Calculated properties

Compound; Symmetry; Case; Functional; Remark; Result; observed
AsSSbTe2; -; ultrathin sheet, +3% biaxial strain in its plane; LAK; doubtful; valence band maximum below the vacuum level 6.23 eV; -
Mg4TiSiO8; P3m1; -; r²SCAN; -; V/N 10.8 Å3/atom; -
rhombohedral GaInO3; R3c; -; HSE06@PBE; -; theoretical direct band gap 3.032 eV; GaInO3 (β-Ga2O3 type, C2/m): band gap 3.3 eV (approximate)
monoclinic IrNi5Pt2Si8; Pm; +2.4% biaxial strain in the (001) plane; GGA-PBEsol; -; "average DOS within approximately ±0.4 eV of the Fermi level 0.277 states/eV per atom; strain energy E_s 16.18 meV/atom; mean in-plane stress (negative in compression) 7.970 GPa"; -
orthorhombic NbO8Tl6V; Amm2; +0.8% biaxial strain in the (001) plane; PET-OMAD-S (machine-learned potential); -; "strain energy E_s 0.398 meV/atom; mean in-plane stress (negative in compression) 0.401 GPa"; -
trigonal GeSi2; P3m1; -; HSE03; -; theoretical electronic band gap 0.61 eV; -
AgCuIn2; P3m1; -; MACE-MPA-0 (machine-learned potential); -; "second-order elastic constant C44 7.12 GPa; Poisson's ratio (Hill) 0.437; polycrystalline longitudinal sound velocity 2.880 km/s; v_t (polycrystal) 0.965 km/s; Debye temperature from elastic constants 119.5 K"; -
hexagonal PtSTe; P-6m2; -; PBE+D3(BJ); -; "density ρ 9.592 g/cm^3; average nearest-neighbor distance 2.594 Å; lattice parameter along the a axis 3.589 Å; c 11.01 Å; mean Pt-site bond distance (CN = 6) 2.594 Å"; -
pyrochlore La2O7Ti2; Fd-3m; -; SCAN; -; theoretical electronic band gap 3.34 eV; La2O7Ti2 (monoclinic perovskite, P21): band gap 3.8 eV
trigonal AsIn3NSb; P3m1; +0.8% biaxial strain in the (0001) plane; r²SCAN; -; "average DOS within approximately ±0.4 eV of the Fermi level 0.122 states/eV per atom; strain energy E_s 0.969 meV/atom; mean in-plane stress (negative in compression) 0.765 GPa"; -
cubic O4TeZn; F-43m; -; GGA-PBEsol; -; "softest optical mode frequency at q = 0 (negative if unstable) -118.4 cm⁻¹; mean clamped-ion dielectric constant 2.854; n_avg (long-wavelength limit, mean over directions) 1.689; birefringence n_∥ − n_⊥ relative to the optic axis 0.000"; -
cubic Au; Fm-3m; -; optB86b-vdW; -; "second-order elastic constant C44 32.01 GPa; Poisson's ratio (Hill) 0.436; polycrystalline longitudinal sound velocity 3.168 km/s; v_t (polycrystal) 1.069 km/s; Debye temperature from elastic constants 139.5 K"; C44 42.3 GPa, Poisson's ratio 0.44 (fcc), longitudinal speed of sound 3104 m/s, or 3.104 km/s, transverse speed of sound 1200 m/s, or 1.2 km/s (293 K, hard-drawn), Debye temperature 165 K (compiled low-temperature limit)